compound; symmetry; case; functional; remark; atomic volume [A^3/atom]; measured
Ta3Ru2; P4/mmm; -1% biaxial strain in the (100) plane; PET-MAD-S 1.6 (machine-learned potential); -; 16.1; -
Ga4Ni3Pt; R3, rhombohedral; -; PW91; -; 13.5; -
BaO4VZn; I4mm, tetragonal; -; CHGNet 0.3.0 (machine-learned potential); -; 15.0; -
TaWTiN3; P-6; -; DFT (PBEsol); -; 10.6; -
Al3In3PSb5; Pm, monoclinic; -; PET-OMAD-S (machine-learned potential); -; 29.9; -
Co4MoNb; F-43m, cubic; -3.6% biaxial strain in the (001) plane; DFT (PBEsol); -; 11.5; -
ordered Mg0.625Zn0.375O; R3m, rhombohedral; -; PW91; -; 9.9; -
TaWTe4; P-6m2; -; rev-vdW-DF2; -; 26.2; -
HfN6Zr5; P-6m2, hexagonal; +2.4% biaxial strain in the (11-20) plane; DFT (PBE); -; 12.5; -
CrTe2Zn; Pmmm, orthorhombic; -; DFT (PBEsol); not the ground state; 22.2; -
ordered Sn0.5Ge2.5Pb2; Imm2, orthorhombic; -; DFT (PBEsol); -; 30.8; -
CaPbH4; P-6m2; -; PBE+D3(BJ); -; 11.4; -
PtSn4; Ccce, orthorhombic; +0.75% biaxial strain in the (001) plane; MACE-MPA-0 (machine-learned potential); -; 24.7; unstrained PtSn4 (Ccce): volume = 23.39 Å³/atom (diffraction)
Al2F9In; P4/mmm, tetragonal; -; PET-MAD-S 1.6+D3(BJ) (machine-learned potential); -; 13.9; -
La2Co2AlAs; P4mm; -; DFT (PBE); -; 21.1; -
Al2Nb; I4/mmm, tetragonal; -; DFT (PBEsol); -; 16.1; -
ordered Mg0.4Hg0.6Te; Imm2, orthorhombic; -; PET-OMat-S+D3(BJ) (machine-learned potential); -; 34.2; -
In3P2As; Cc; -; GFN1-xTB (tight binding); -; 27.0; -
S2Se2TaV; P3m1, trigonal; -; PBE+D3(BJ); -; 19.1; -
NbRh; P4/mmm, tetragonal; -; AM05; -; 15.2; volume = 15.38 Å³/atom (diffraction)
Nb2ReS8W; Pmm2, orthorhombic; -; rev-vdW-DF2; -; 18.4; -
AsBrNaY; R3m, rhombohedral; +2% biaxial strain in the (0001) plane; PET-OMAD-S (machine-learned potential); -; 27.2; -
Mn2Bi3Sb3O14; R-3m; -; PBE+U; -; 13.5; -
MoO9W2; Cmmm, orthorhombic; +2.4% uniaxial strain along [010]; DFT (PBEsol); -; 15.3; -
MgO3Zn2; Cm, monoclinic; +1.2% biaxial strain in the (100) plane; rigid-ion Morse (force field); -; 11.9; -
V10Ge3Si3; P-62m; -; DFT (r2SCAN); -; 13.5; -
ordered Cd0.5Zn0.5O; P4/mmm, tetragonal; -; DFT (PBE); -; 12.0; -
ordered MgS0.25Se0.25Te0.5; P-42m, tetragonal; -; PET-OMat-S+D3(BJ) (machine-learned potential); -; 28.2; -
Ag3Cu3Sn2; Pmm2, orthorhombic; -; MACE-MPA-0 (machine-learned potential); -; 17.1; -
PbHfO3; R3m; +1% biaxial strain in the (0001) plane; DFT-LDA; -; 14.0; unstrained PbHfO3 (Pbam): volume = 14.12 Å³/atom (diffraction)
GeMgNP; P3m1, trigonal; -; MACE-MPA-0 (machine-learned potential); -; 16.7; -
lithium; Fm-3m, cubic; +3% biaxial strain in the (111) plane; DFT (PBE); -; 21.8; unstrained Li (Fm-3m): volume = 21.35 Å³/atom (diffraction)